Computed values

Task: estimate the GFN1-xTB (tight binding) result for ZrS (P4/nmm) (-1.5% biaxial strain in the (110) plane).
Answer: calculated band gap 0.00 eV
Measurements on unstrained ZrS (NaCl type, Fm-3m) find a band gap of 0 eV (a metal, no gap).

Q: What does HSE06 give for Ni3AuSn2 (P3m1)?
A: The calculated band gap is 0.00 eV.

Q: What does PBEsol give for LuGeSi (Cmcm)?
A: The energy of formation is -0.62 eV/atom.

Q: What does v2-sregTM give for Fe5RuPd4 (Cmmm) (-3% biaxial strain in the (100) plane)?
A: The density of states within about 0.2 eV of the Fermi level is 0.854 states/eV per atom, the spin polarisation near the Fermi level is -20.88 % and the largest spin moment on one atom is 2.927 μB.

Task: estimate the PBEsol result for brownmillerite Sr2Fe2O5 (Pbcm) (-0.8% uniaxial strain along [010]).
Answer: net moment 0.88 μB/atom

Task: estimate the r2SCAN result for Y4AlIn3O12 (P-1).
Answer: energy of formation -3.05 eV/atom

Q: What does vdW-DF-C09 give for PbBi2S4 (R-3m) (-1% biaxial strain in the (0001) plane)?
A: The volume is 25.4 Å³/atom.
Experiment gives unstrained PbBi2S4 (Pnma) a volume of 24.86 Å³/atom (diffraction).

Q: What does LDA give for BaNa6Sb (R-3m) (remark: doubtful: it includes the strain energy of another functional's geometry)?
A: The energy of formation is -0.11 eV/atom.

Q: What does PBEsol give for AuSn (P6/mmm)?
A: The energy of formation is 0.00 eV/atom.
Measurements on AuSn (P63/mmc) find a formation enthalpy of -30.5 kJ/mol (at 273 K, by metal solution calorimetry).

Task: estimate the MS-PBEl result for Pt3Cu5 (P4mm) (on the lattice of Ni3Cu5).
Answer: density of states within about 0.2 eV of the Fermi level 0.469 states/eV per atom

Q: What does RPA@r²SCAN give for HfNbCSn (P-3m1)?
A: The energy of formation is -0.69 eV/atom.

Task: estimate the AM05 result for Ag3BiO4 (P-43m).
Answer: density of states within about 0.2 eV of the Fermi level 0.869 states/eV per atom, elastic constant C11 80.14 GPa, elastic constant C12 76.12 GPa and elastic constant C44 -5.82 GPa

Task: estimate the r2SCAN result for BaSr2Mg3O6 (C2).
Answer: mean electron mass 0.42 m_e

Q: What does SOGGA11 give for Pb2Hg4SSe5 (P3m1)?
A: The calculated band gap is 0.40 eV.

Q: What does PBEsol give for Pb3In2Zn2P4 (P-3m1)?
A: The density of states within about 0.4 eV of the Fermi level is 0.283 states/eV per atom.

Task: estimate the MACE-MPA-0 (machine-learned potential) result for NiAu2 (I4/mmm).
Answer: volume 15.7 Å³/atom

Q: What does r²SCAN+D3(BJ) give for CdTe (P-3m1)?
A: The hole mass (harmonic mean over directions) is 0.643 m_e, the shear modulus (Hill average) is 9.90 GPa, the Young's modulus (Hill average) is 25.92 GPa, the elastic constant C11 is 52.63 GPa and the elastic constant C12 is 22.75 GPa.
Experiment gives CdTe (F-43m) a hole mass of 0.72 m_e, a shear modulus of 14.2 GPa and a Young's modulus of 38.4 GPa.

Q: What does SCAN give for Lu2Mo2C3 (C2/m) (+1.5% biaxial strain in the (001) plane, other dimensions held)?
A: The density of states within about 0.2 eV of the Fermi level is 0.309 states/eV per atom.

Task: estimate the BEEF-vdW result for TiNi4 (R-3m) (remark: doubtful).
Answer: net moment 0.27 μB/atom

Q: What does GFN1-xTB (tight binding) give for GeSi13 (Cm) (remark: doubtful)?
A: The mean electron mass is 0.40 m_e.

Q: What does SevenNet-0 (machine-learned potential) give for RbNaBi2Ti4O12 (Amm2) (remark: without LO-TO splitting)?
A: The top optical phonon is 835 cm-1.

Task: estimate the r2SCAN result for FeTlAl (I4mm).
Answer: net moment 0.77 μB/atom

Task: estimate the HSE06+BSE result for pyrite-type SiN2.
Answer: refractive index at 589 nm with excitons 2.334

Q: What does HSE06 give for MnGeSb2O8 (Cmmm) (remark: not the ground state; doubtful)?
A: The calculated band gap is 0.51 eV.

Task: estimate the HSE12 result for Ti2ZrRuN4 (P-6m2) (at 9 GPa).
Answer: calculated band gap 0.00 eV

Q: What does BEEF-vdW give for Nb3TeSe5 (Cm) (remark: doubtful: it includes the strain energy of another functional's geometry)?
A: The energy of formation is -0.74 eV/atom.

Task: estimate the HSE06 result for SbAlO3 (Cm).
Answer: calculated band gap 3.69 eV

Q: What does PBEsol give for CoPd2IrGe8 (C2)?
A: The volume is 16.1 Å³/atom.

Task: estimate the HSE06 result for monoclinic YNbO4.
Answer: volume 12.2 Å³/atom
Measurements on it find a volume of 12.36 Å³/atom (diffraction).

Q: What does r2SCAN give for Ba6AlBiSb (P-6)?
A: The calculated band gap is 0.00 eV.

Task: estimate the r2SCAN result for UAs (P6_3/mmc) (started as wurtzite).
Answer: energy of formation -0.86 eV/atom
When UAs (Fm-3m) is measured, the formation enthalpy is -234.3 kJ/mol (298.15 K, National Bureau of Standards selected thermochemical value).

Q: What does HSE06+D3(BJ) give for C3H5N3O4 (Cc) (at 6 GPa)?
A: The calculated band gap is 4.58 eV.